First-principles data

At the DFT-r2SCAN level, KTlInNbTe₄ (I222) shows a crystallographic density Dx of 5.404 g/cc, a ⟨dNN⟩ of 2.928 Å, a cell parameter a of 8.188 Å, a lattice constant b of 8.371 Å, a lattice constant c of 8.621 Å and an average K-site bond length (14 nearest neighbors) of 3.959 Å.
According to DFT-PBEsol, HgZnTe₂ (I4̄2d) (at a pressure of 1.5 GPa) (remark: without LO-TO splitting) has a highest Γ-point phonon frequency of 194 cm⁻¹.
At the DFT-HSE06 level, Mg₄AuIn (I422) shows a near-Fermi-level density of states (DOS, window half-width ≈ 0.2 eV) of 0.336 states/eV per atom.
At the DFT-r2SCAN level, GaScGe₂O₇ (C2) shows a total (electronic + ionic) dielectric constant of 18.1.
At the B1WC level, Sr2AuAs (Fm-3m) shows a calculated E_gap of 0.98 eV.
At the DFT-HSE06 level, InGa₂AsSb₂ (P3m1) (biaxially strained by -1.5% in the (101̄0) plane) shows a volume of 28.4 Å³/atom.
According to B3PW91, h-boron nitride (P6₃/mmc) (+2.4% [11̄00] uniaxial strain) has a calculated minimum vertical band gap of 6.197 eV. When BN (hexagonal (h-BN), P63/mmc) is measured, the smallest direct gap is 6.45 eV (film, doped, 300 K, photocurrent excitation spectroscopy).
According to DFT-HSE06, cadmium thiogallate (P4̄2m) has a single-crystal elastic constant C33 of 68.60 GPa, a single-crystal elastic constant C44 of 27.93 GPa, an isotropic Poisson ratio (VRH) of 0.301, a vL (polycrystal) of 4.693 km/s, a speed of sound (shear waves, polycrystal) of 2.504 km/s and an elastic-constant Debye temperature TD of 293.2 K. When CdGa2S4 (phase not stated) is measured, the Debye temperature is 394 K (100 K, calorimetric, effective value from heat capacity at the stated temperature).
At the DFT-PBEsol level, ScAgCuIn (F4̄3m) (biaxially strained by +2% in the (001) plane) shows a near-Fermi-level density of states (DOS, window half-width ≈ 0.2 eV) of 0.383 states/eV per atom, a Fermi-surface average of vF of 5.882 10⁵ m/s, a strain energy of 3.811 meV atom⁻¹ and a mean biaxial stress (tension positive) of 1.609 GPa.
At the DFT-PBEsol level, TiTa₃Si₂ (Fmm2) shows a volume of 15.6 Å³/atom.
At the CAM-B3LYP level, InGa₂P₃ (I4̄m2) shows a calculated E_gap of 4.79 eV.
At the DFT-r2SCAN level, TaPt₃Zn₂ (P4/mmm) shows a crystallographic density Dx of 16.74 g/cc, a ⟨dNN⟩ of 2.696 Å, a cell parameter a of 2.847 Å, a lattice constant c of 10.98 Å and an average Ta-site bond length (12 nearest neighbors) of 2.818 Å.